First-principles data

With sX-LDA, we obtain for InSb2Se(010) (space group P-1, no. 2) (20.9 Å thin film) a theoretical smallest valence-to-conduction band gap at the same k-point of 0.966 eV. Calculations on Ag2KPSe4(100) (space group I-42m, no. 121) (3.4 Å thin film) with DFT-HSE06 yield a theoretical smallest valence-to-conduction band gap at the same k-point of 2.975 eV. With r²SCAN+rVV10, we obtain for Ga3P2As(100) (space group C2/m, no. 12) (11.8 Å thin film) a theoretical smallest valence-to-conduction band gap at the same k-point of 1.118 eV. Calculations on ordered InTe0.5Se0.5 (space group P63mc, no. 186) with DFT-r2SCAN yield a theoretical smallest valence-to-conduction band gap at the same k-point of 0.656 eV. Calculations on Li2RbF3(100) (space group I4/mmm, no. 139) (3.9 Å thin film) with DFT-HSE06 yield a theoretical smallest valence-to-conduction band gap at the same k-point of 7.457 eV. With r²SCAN+D3(BJ), we obtain for a sheet of WMoS3Se (space group Pmc21) (3 layers) a theoretical smallest valence-to-conduction band gap at the same k-point of 1.078 eV. Calculations on Zr2S3Se (space group C2/m) with HSE03 yield a theoretical smallest valence-to-conduction band gap at the same k-point of 1.366 eV. Calculations on LaLi3As2(10-10) (space group P-3m1, no. 164) (18.7 Å thin film) with DFT-HSE06 yield a theoretical smallest valence-to-conduction band gap at the same k-point of 0.880 eV. With DFT-HSE06, we obtain for In2TeMoO8(010) (space group Cmmm, no. 65) (3.5 Å thin film) (remark: doubtful: the cell's symmetry or starting geometry may have kept it from a lower structure) a theoretical smallest valence-to-conduction band gap at the same k-point of 0.398 eV. Calculations on a sheet of ZnAs2F12 (space group P-1) (2 layers) with HSE06+D3 yield a theoretical smallest valence-to-conduction band gap at the same k-point of 6.899 eV. Calculations on ordered SrS0.8Se0.2(100) (space group C2/m, no. 12) (12.3 Å thin film) with DFT-HSE06 yield a theoretical smallest valence-to-conduction band gap at the same k-point of 1.595 eV. Calculations on Cd2OSe (space group I-42d) with DFT-HSE06 yield a theoretical smallest valence-to-conduction band gap at the same k-point of 0.833 eV. With DFT-r2SCAN, we obtain for CsCl-type caesium hydride(110) (space group Pm-3m, no. 221) (13.1 Å thin film) a theoretical smallest valence-to-conduction band gap at the same k-point of 3.224 eV. Experiment gives CsH (Fm-3m) a band gap of 4.4 eV (at zero pressure). With HSEsol, we obtain for a film, in (11-20) orientation, of Rb3HCl2 (≈9-Å-thick layer, film plane {110} in the underlying cubic frame) a theoretical smallest valence-to-conduction band gap at the same k-point of 3.638 eV. With DFT-HSE06, we obtain for Ga5NAs4(100) (space group Imm2, no. 44) (5.8 Å thin film) a theoretical smallest valence-to-conduction band gap at the same k-point of 1.365 eV. With HISS, we obtain for the (010) surface of CuNbO3 (space group P-1) (13.5 Å film) a theoretical smallest valence-to-conduction band gap at the same k-point of 2.835 eV. In experiments on bulk CuNbO3 (C2/m), the smallest direct gap is 2.09 eV (powder, diffuse reflectance). Calculations on dicesium cerium hexachloride(111) (space group Fm-3m, no. 225) (18.3 Å thin film) with DFT-HSE06 yield a theoretical smallest valence-to-conduction band gap at the same k-point of 3.508 eV. Calculations on CsAu2P (space group Cmcm) with DFT-PBEsol yield a theoretical smallest valence-to-conduction band gap at the same k-point of 0.972 eV. Calculations on the (010) surface of Ga2AlNAs2 (space group Cm) (5.6 Å film) with DFT-HSE06 yield a theoretical smallest valence-to-conduction band gap at the same k-point of 1.518 eV. Calculations on ordered Cd0.8Hg0.2S0.6Se0.4(010) (space group Imm2, no. 44) (10.5 Å thin film) with DFT-HSE06 yield a theoretical smallest valence-to-conduction band gap at the same k-point of 2.012 eV. Calculations on ordered CuIn0.5Al0.5Se2(100) (space group I-42m, no. 121) (14.2 Å thin film) with vdW-DF-cx yield a theoretical smallest valence-to-conduction band gap at the same k-point of 0.607 eV. Calculations on Pb2OF2(100) (space group P42/nmc, no. 137) (8.2 Å thin film) with DFT-HSE06 yield a theoretical smallest valence-to-conduction band gap at the same k-point of 4.674 eV. Calculations on ordered In0.6Ga0.4P0.2Sb0.8(11-20) (space group R3m, no. 160) (6.6 Å thin film) with DFT-r2SCAN yield a theoretical smallest valence-to-conduction band gap at the same k-point of 0.702 eV. Calculations on ordered Cd0.4Hg0.4Zn0.2Te(100) (space group I-4m2, no. 119) (6.8 Å thin film) with DFT-HSE06 yield a theoretical smallest valence-to-conduction band gap at the same k-point of 1.637 eV. Calculations on a free-standing 2D crystal of germanium monophosphide (space group R3m, no. 160) (number of layers: 4) with HSE12 yield a theoretical smallest valence-to-conduction band gap at the same k-point of 2.306 eV. As measured, bulk GeP (C2/m) has a band gap of 0.9 eV. Calculations on a (100) film of RbMgAgTe2 (about 9 Å thick) with LDA+SOC yield a theoretical smallest valence-to-conduction band gap at the same k-point of 1.261 eV. Calculations on scandium sesquiselenide(010) (space group P21/m, no. 11) (13.3 Å thin film) with DFT-r2SCAN yield a theoretical smallest valence-to-conduction band gap at the same k-point of 1.554 eV. When bulk Sc2Se3 (Fddd) is measured, the band gap is 2.13 eV. Calculations on Th2N2S(11-20) (space group P-3m1, no. 164) (4.0 Å thin film) with HISS+SOC yield a theoretical smallest valence-to-conduction band gap at the same k-point of 2.697 eV. With HSE06+D3, we obtain for zirconium(IV) fluoride (space group Ccce, no. 68) a theoretical smallest valence-to-conduction band gap at the same k-point of 7.900 eV. With DFT-HSE06, we obtain for the (11-20) surface of Al2NP (space group R3m) (8.7 Å film) a theoretical smallest valence-to-conduction band gap at the same k-point of 1.800 eV. Calculations on a film, in (11-20) orientation, of BeRb4P2 (around 9 Å in thickness, indices relative to the ordered structure's axes, outermost Be exchanged for Cd) with DFT-HSE06 yield a theoretical smallest valence-to-conduction band gap at the same k-point of 0.831 eV. Calculations on Al2Ga3InN6 (space group P31m, no. 157) with GW (G₀W₀@r²SCAN) yield a theoretical smallest valence-to-conduction band gap at the same k-point of 3.462 eV.